DFT results

We ran HSE06 on RaMgPH (P3m1, no. 156) (ε_biax = +0.5% in the (0001) plane) and found that its min. optical phonon freq. at Γ (imag. as negative) is 119.1 cm⁻¹. When Al₃Ga₂Sb₂As₃ (Cm, no. 8) (ε_biax = -0.5% in the (001) plane) is calculated with PBEsol (remark: without LO-TO splitting), the highest optical phonon frequency at Γ is 353 cm⁻¹. When Ta₂RhCo intermetallic (P4/mmm, no. 123) is calculated with r2SCAN, the V/N is 14.7 Å3/atom. When silver palladium hydride (AgPdH₃) (P6₃/mmc, no. 194) is calculated with PBEsol, the E_f is 0.10 eV atom⁻¹. We ran HSE06+D3 on titanium bromide (TiBr₂) (R3m, no. 160) and found that its V/N is 22.8 Å3/atom. When Nb₂Al intermetallic (I4/mmm, no. 139) is calculated with MACE-MPA-0 (machine-learned potential), the min. optical phonon freq. at Γ (imag. as negative) is 154.1 cm⁻¹. When CuAgHgSnS₄ (I4̄, no. 82) is calculated with r2SCAN (remark: doubtful: the gap is so narrow that the bands may be crossed or inverted), the theoretical direct band gap is 0.022 eV. When ScTa₃Ag₄ intermetallic (I4mm, no. 107) is calculated with HSE12, the electronic density of states near the Fermi level (within about 0.2 eV) is 0.336 states/eV per atom. We ran LDA (VWN) on CaPd₂Sn intermetallic (R3̄m, no. 166) (+4.5% strain along the [11̄00] axis, no transverse cell relaxation) and found that its electronic density of states near the Fermi level (within about 0.2 eV) is 0.512 states/eV per atom and its average Fermi velocity is 6.968 10⁵ m/s. We ran r2SCAN on Mn₂B₂Si (Cmmm, no. 65) and found that its V/N is 8.3 Å3/atom. When mercury hafnium chloride (HgHfCl₆) (R3̄, no. 148) is calculated with PBEsol, the E_f is -1.39 eV atom⁻¹. We ran r²SCAN+D4 on CsICl2 (P63/mmc) (on the lattice of RbICl2) and found that its direction-averaged optical dielectric constant is 2.556, its long-wavelength index of refraction (isotropic average) is 1.599 and its refractive index difference ne − no is 0.399. Experiment gives unstrained CsICl2 (R-3m) a refractive index of 1.611 (at 589 nm, in the basal plane, grain immersion in white light). When zinc vanadium oxide (ZnV₂O₆) (Amm2, no. 38) is calculated with MACE-MPA-0 (machine-learned potential), the V/N is 15.8 Å3/atom. As measured, ZnV2O6 (C2) has a volume of 11.07 Å³/atom (diffraction). We ran PBEsol on GeS₂ (I4̄2d, no. 122) ((110)-plane biaxial strain: +2.4%, cell clamped out of plane) and found that its strain-induced change in total energy is 4.632 meV/atom and its average in-plane normal stress (+ tensile, − compressive) is 1.252 GPa. We ran rVV10 on SiTe (Cmc2₁, no. 36) and found that its theoretical direct band gap is 0.251 eV. We ran DD-RSH-CAM on magnesium aluminum selenide (MgAl₂Se₄) (R3̄m, no. 166) (at the lattice parameters of MgAl₂S₄) and found that its theoretical band gap is 2.57 eV.